DFT results

OFR2 run on SrAg2Pb2 in P4/nmm finished: enthalpy of formation = -0.25 eV atom⁻¹
HSE06@PBE run on Ga2AlSb2As in C2221 finished: calculated E_gap = 1.01 eV
HSE run on LaTaN2O in Fmmm, C2/m before relaxation finished: volume = 13.0 Å3/atom
GGA-PBEsol run on NiAs-type titanium monoselenide finished: lowest optical-branch frequency at the BZ center (negative for an imaginary mode) = 174.8 1/cm
r2SCAN+D3(BJ) run on silicon disulfide in I4/mcm finished: calculated direct band gap = 3.126 eV
MACE-MPA-0 (machine-learned potential) run on cadmium orthosilicate in I4/mmm finished: volume = 10.9 Å3/atom
SCAN+rVV10 run on NaAuCl4 in C2/c (remark: doubtful: it includes the strain energy of another functional's geometry) finished: enthalpy of formation = -1.08 eV atom⁻¹
GGA-PBEsol run on HfTi2C2 in P3m1 finished: a-axis length = 3.130 Å, unit-cell edge length c = 15.42 Å, calculated density = 7.573 g cm⁻³, mean distance to the closest neighbouring atom = 2.131 Å
MACE-MPA-0 (machine-learned potential) run on KSeO4 in P-1 finished: volume = 18.4 Å3/atom
r2SCAN+D3(BJ) run on orpiment (arsenic(III) sulfide), (010) in-plane biaxial strain of -2% finished: a-axis length = 4.194 Å, lattice constant b = 9.708 Å, unit-cell edge length c = 11.93 Å, calculated density = 3.582 g cm⁻³, mean distance to the closest neighbouring atom = 2.260 Å, smallest first-neighbour distance of sulfur = 2.246 Å [experiment: As2S3 (monoclinic alpha (orpiment), P21/c): a = 4.263, b = 9.606, c = 12.184 Å (300 K, P21/c setting, synchrotron powder XRD, on the paper's own axes); unstrained As2S3 (orpiment, P21/c): density 3.43 g/cm³ (298 K)]
HSE06+D3 run on CH4N2Se in P4/nmm, at a pressure of 2 GPa finished: electron effective mass m* = 0.72 mₑ
SevenNet-l3i5 (machine-learned potential) run on Ti2FeIr in P4/mmm finished: c44 = 51.77 GPa, ν_H = 0.387, speed of sound (longitudinal, polycrystalline) = 5.296 km s⁻¹, transverse acoustic velocity v_T in polycrystalline form = 2.276 km s⁻¹, Debye temperature derived from elastic moduli = 317.1 K
PBEsol+DMFT run on BaMn2Pb2 in I4/mmm, same cell size and shape as BaMn2Sn2 finished: largest long-lived d-shell local moment in the paramagnetic state = 3.571 μ_B, largest equal-time local magnetic moment of any d shell = 3.694 μ_B
LDA run on wurtzite lithium chloride finished: ε(0) = 4.4 [experiment: LiCl (Fm-3m): static permittivity 11.95]
rev-vdW-DF2 run on HfSnPtSe6 in R3, at a pressure of 1 GPa finished: calculated E_gap = 0.28 eV
SevenNet-l3i5 (machine-learned potential) run on Hf2MnS4 in C2/m finished: lowest optical-branch frequency at the BZ center (negative for an imaginary mode) = 73.10 1/cm